{"compound": "monoclinic bismuth niobate", "space_group": "No. 13", "expt.": "BiNbO4 (Pnna): optical gap = 3.08 eV (at an unstated temperature, by diffuse reflectance, on a polycrystal)", "method": "HSE06", "calculated E_gap [eV]": 3.3}